Calculated properties

According to optB88-vdW, C$_{10}$H$_{8}$Cl$_{2}$CuI$_{2}$N$_{2}$ [P$\bar{1}$] (uniaxially strained by +1.5% along [100]) (remark: doubtful) has a mean electron mass of 3.08 m_e.
According to MS-B86bl, Au$_{3}$AsO$_{6}$ [Cmmm] has a density of states within about 0.2 eV of the Fermi level of 0.442 states/eV per atom.
At the SCAN+rVV10 level, C$_{2}$N$_{2}$Se [Cmce] (pressure: 6 GPa) shows a volume of 15.5 Å³/atom. As measured, C2N2Se (Pbca) at ambient pressure has a volume of 18.94 Å³/atom (200 K, diffraction).
According to PBEsol+DMFT, TiPdAu [I4mm] (-3% uniaxial strain along [110]) has a largest lasting moment of a d shell in the paramagnet of 0.144 μB, a largest instantaneous moment of a d shell of 1.609 μB and a mass enhancement of the quasiparticles of 1.162.
According to HSE06, AlCu$_{2}$AuMg$_{4}$ [C2/m] (shear strain of +0.75% between the [100] and [010] directions) has a density of states within about 0.2 eV of the Fermi level of 0.214 states/eV per atom.
At the rVV10 level, rock-salt TaC [Fm-3m] (-1.6% biaxial strain in the (001) plane) shows a theoretical band gap of 0.00 eV.
At the HSE06@PBE level, Sn$_{2}$LaKO$_{6}$ [P4/mmm] (uniaxially strained by +1.2% along [100]) shows a theoretical smallest direct gap of 3.671 eV.
According to r²SCAN+D3(BJ), Bi$_{2}$CuAgO$_{2}$S$_{2}$ [P$\bar{4}$m2] has a lattice constant a of 3.881 Å, a lattice constant c of 8.868 Å, a density of 8.523 g/cm³ and a mean distance to the nearest neighbour of 2.429 Å.